We ran PET-MAD-S 1.6 (machine-learned potential) on Hf1 Mo1 Se5 in I4mm and found that its volume is 40.3 Å³ per atom.

We ran PET-OMat-S (machine-learned potential) on C1 Mo2 N2 Nb1 in P-6m2 (biaxial ε_∥ = +0.5%, (11-20) plane) and found that its volume is 10.6 Å³ per atom.

We ran DFT (LDA) on Au1 Ga1 Se1 Te1 in I2_12_12_1 and found that its volume is 26.1 Å³ per atom.

We ran DFT-PBEsol on Ba2PbZrO6 in P4/mmm and found that its volume is 15.3 Å³ per atom.

We ran SevenNet-l3i5 (machine-learned potential) on Li2 Sc1 Ta1 in Pmm2 and found that its volume is 19.0 Å³ per atom.

When zinc tin nitride in P-6m2 is calculated with PBE+D3, the volume is 13.8 Å³ per atom.

We ran DFT-PBE on La2 Lu1 O6 Y1 in P2_1/c (biaxial ε_∥ = +2%, (001) plane) and found that its volume is 15.4 Å³ per atom.

We ran PET-OMat-S (machine-learned potential) on Ba1 F6 Te1 in Fdd2 and found that its volume is 17.3 Å³ per atom. As measured, it has a volume of 16.11 Å³/atom (diffraction).